DFT results

With GFN1-xTB (tight binding), we obtain for Al2Ga2NP3 (space group R3m) a cell volume per atom of 20 Å^3/atom.

With PBEsol, we obtain for Sc$_{3}$InGa$_{2}$N$_{6}$ (space group #156) (-1.2% (0001) biaxial strain) a cell volume per atom of 11 Å^3/atom.

Experimentally, AgGaS2 (I-42d) has a volume of 21.30 Å³/atom (diffraction). With PBE, we obtain for chalcopyrite AgGaS2 (space group I-42d) a cell volume per atom of 22 Å^3/atom.

With r2SCAN, we obtain for InAlPAs (space group #25) a cell volume per atom of 24 Å^3/atom.

Calculations on Ti$_{2}$NbMoS$_{8}$ (space group #12) (+0.5% (100) biaxial strain) with GFN1-xTB (tight binding) yield a cell volume per atom of 18 Å^3/atom.

Experiment gives Rb2SnCl6 (Fm-3m) a volume of 28.94 Å³/atom (diffraction). Calculations on vacancy-ordered double perovskite rubidium hexachlorostannate(IV) with r2SCAN yield a cell volume per atom of 29 Å^3/atom.

With PBEsol, we obtain for GeSi9 (space group Cm) (+2% uniaxial strain along [010]) a cell volume per atom of 21 Å^3/atom.

With LDA, we obtain for In$_{2}$GaP$_{3}$ (space group #44) (uniaxial [100] strain of +0.75%) a cell volume per atom of 23 Å^3/atom.

Calculations on BaAl4 (space group I4/mmm) (+1.5% biaxial strain in the (001) plane) with SevenNet-l3i5 (machine-learned potential) yield a cell volume per atom of 24 Å^3/atom.

With AM05, we obtain for Na$_{2}$Ba$_{3}$Sr$_{3}$ (space group #160) a cell volume per atom of 51 Å^3/atom.

Calculations on Y$_{3}$TiN$_{4}$ (space group #221) with SevenNet-l3i5 (machine-learned potential) yield a cell volume per atom of 14 Å^3/atom.

With PBE+U+D3(BJ)-ATM, we obtain for ZnSn$_{3}$O$_{4}$ (space group #107) (uniaxial [001] strain of +2%) a cell volume per atom of 18 Å^3/atom.